Q: What does AM05 give for orthorhombic palladium disulfide?
A: The density of states within about 0.4 eV of the Fermi level is 0.176 states/eV per atom.

Q: What does PBE give for CsCl-type AgLa in Pm-3m (+1% biaxial strain in the (001) plane)?
A: The lowest optical phonon at the zone centre (negative if imaginary) is 91.98 cm⁻¹.

Task: estimate the PBEsol result for TaNbC2 in P4/mmm (-0.75% uniaxial strain along [110]).
Answer: density of states within about 0.2 eV of the Fermi level 0.327 states/eV per atom, mean Fermi velocity 8.772 10⁵ m/s, energy relative to the unstrained cell 1.094 meV/atom and uniaxial stress, positive in tension -4.591 GPa

Task: estimate the HSE06@PBE result for Y$_2$MgTe$_4$ in P$\bar{6}$m2, no. 187 (+2% (0001) biaxial strain, out-of-plane dimension fixed).
Answer: theoretical band gap 1.97 eV

Q: What does GW (G0W0 from PBE) give for orthorhombic InS in Pnnm (started as Pnnm)?
A: The theoretical band gap is 1.51 eV.
As measured, it has a band gap of 1.9 eV (single crystal, 300 K, optical measurements).

Task: estimate the r2SCAN result for Zn$_2$CaGe$_2$ in P4/nmm, no. 129 (remark: doubtful: it includes the strain energy of another functional's geometry).
Answer: energy of formation -0.37 eV/atom

Q: What does PET-OMat-S (machine-learned potential) give for Cu2CoNi in Fm-3m (at 6 GPa)?
A: The volume is 11.0 Å³/atom.

Q: What does PBEsol give for iron palladium in Pm$\bar{3}$m, no. 221 (at a pressure of 3 GPa) (remark: not the ground state)?
A: The lattice constant a is 2.984 Å, the density is 10.14 g/cm³, the mean distance to the nearest neighbour is 2.585 Å, the shortest distance from Fe to its first shell of neighbours is 2.585 Å, the longest distance from Fe to its first shell of neighbours is 2.585 Å and the change in volume is -1.549 %.

Q: What does PBE give for Co$_2$Ta in Fd$\bar{3}$m, no. 227 (constrained to the TaRu$_2$ lattice)?
A: The density of states within about 0.2 eV of the Fermi level is 1.980 states/eV per atom, the spin polarisation near the Fermi level is -15.40 % and the largest spin moment on one atom is 1.264 μB.

Q: What does HSEsol give for hieratite (potassium fluorosilicate)?
A: The theoretical band gap is 9.75 eV.
Measurements on it find an optical gap of 9.6 eV (powder, 7.3 K, exciton peak in synchrotron VUV luminescence excitation spectrum).

Task: estimate the rSCAN result for cubic SrTiO3 in Pm-3m (-1% uniaxial strain along [110]).
Answer: volume 11.9 Å³/atom
As measured, unstrained SrTiO3 (Pm-3m) has a volume of 11.91 Å³/atom (diffraction).

Q: What does PBE give for Li$_8$SiGeO$_8$ in Amm2, no. 38 (-1.6% [010] uniaxial strain) (remark: doubtful)?
A: The hole mass (harmonic mean over directions) is 2.232 m_e.